Calculated properties

Within r²SCANh, LuNaS2 (R-3m) (structure from r2SCAN relaxation) is found to have a theoretical band gap of 3.30 eV.
Within BEEF-vdW, Pb3Y5 (P6_3/mcm) is found to have a total magnetic moment per atom of 0.00 μB per atom.
Within revPBE, EuKGeS4 (P2_1) is found to have a total magnetic moment per atom of 0.86 μB per atom.
As measured, Co3O4 (Fd-3m) has a highest zone-centre phonon of 691 cm⁻¹ (spinel, 312 K, A1g, Raman-active modes only). Co3O4 (Fd-3m) was studied in BEEF-vdW (remark: without LO-TO splitting), where its ω_max(Γ) equals 617 cm-1.
Experiment gives ZnSm2BaO5 (Pnma) a volume of 14.59 Å³/atom (diffraction). ZnSm2BaO5 (Pnma) was studied in revPBE, where its cell volume per atom equals 15.3 Å^3/atom.
Within GGA-PBE, C15 ZrCo2 (Fd-3m) is found to have a total magnetic moment per atom of 0.16 μB per atom.
Within SCAN, In3CuK2Se6 (C2/c) is found to have a formation energy from the elements of -0.88 eV atom⁻¹.
Within revPBE+D3, CdCl2-type NiI2 (R-3m) (remark: D3 may have made this false; in its own antiferromagnetic order) is found to have a total magnetic moment per atom of 0.00 μB per atom.
Within revPBE, ferroelectric NaNO2 is found to have a stiffness matrix element C33 of 44.4 GPa, a stiffness matrix element C44 of 10.6 GPa and a stiffness matrix element C66 of 8.2 GPa.
rock-salt CrN (Fm-3m) was studied in HSE06+D3, where its theoretical smallest direct gap equals 1.88 eV.
Experimentally, Cs2W3O12Te (P63) has a = 7.328, c = 12.408 Å (296 K, diffraction). Cs2W3O12Te (P6_3) was studied in r²SCAN+D4, where its lattice parameter a equals 7.329 Å and its c-axis lattice parameter equals 12.423 Å.
When AuCdCsS2 (phase not stated) is measured, the band gap is 3.0 eV. AuCdCsS2 (Cmme) was studied in r²SCAN0, where its theoretical band gap equals 4.09 eV.
When CsBr (Pm-3m) is measured, the zone-centre TO phonon is 73 cm⁻¹ (CsCl type, infrared reflectivity oscillator fit). B2 CsBr was studied in PBE+D3, where its TO phonon frequency at Γ equals 66.9 cm-1.
Experiment gives CuSe3Br (Pmna) a = 14.363, b = 4.488, c = 7.696 Å (diffraction, on the paper's own axes). Within rev-vdW-DF2, CuSe3Br (Pmna) is found to have a lattice parameter a of 14.440 Å, a b-axis lattice constant of 4.511 Å and a c-axis lattice parameter of 7.672 Å.
Within PBE+D3, lacunar spinel Nb4GaS8 is found to have a total magnetic moment per atom of 0.00 μB per atom.
Measurements on Al2Be3Si6O18 (P6/mcc) find a band gap of 8.9 eV (single crystal, 300 K, estimate from VUV reflection and luminescence excitation spectra). Within revTPSS, beryl (Al2Be3Si6O18) is found to have a theoretical smallest direct gap of 5.71 eV.
As measured, BiTeI (P3m1) has a band gap of 0.38 eV. Within GGA-PBEsol, BiTeI (P3m1) is found to have a theoretical band gap of 1.12 eV.
Measurements on TiB2 (P6/mmm) find a bulk modulus of 260 GPa (powder, high-pressure X-ray diffraction). Within r²SCAN, Reuss's bound at 300 K, AlB2-type TiB2 (P6/mmm) is found to have an incompressibility of 248 GPa.
Within rVV10, Sr2Si5N8 (Pmn2_1) is found to have a cell volume per atom of 12.5 Å^3/atom.
Experimentally, MnSi (P213) has a volume of 11.82 Å³/atom (diffraction). FeSi-type MnSi was studied in HSEsol, where its cell volume per atom equals 12.6 Å^3/atom.
Within HSE, layered perovskite Ti2Nd2O7 (remark: 4f levels left out) is found to have a theoretical smallest direct gap of 4.63 eV.
Measurements on Pd3Hf (P63/mmc) find a formation enthalpy of -354 kJ/mol. Within r²SCAN+D4, D024 Pd3Hf is found to have a formation energy from the elements of -0.88 eV atom⁻¹.
Experiment gives YCl3 (C2/m) a cohesive energy of 4.64 eV per atom (heats of formation). YCl3 (C2/m) (using the r2SCAN-rVV10 relaxed structure) was studied in RPA, where its cohesive energy (Ec) equals 4.53 eV atom⁻¹.
As measured, CaO (Fm-3m) has a volume of 13.97 Å³/atom (293 K, diffraction). Within PET-OMATPES (a learned potential that was trained on r²SCAN), at its own relaxed structure and not DFT's, rock-salt CaO (Fm-3m) is found to have a cell volume per atom of 13.9 Å^3/atom.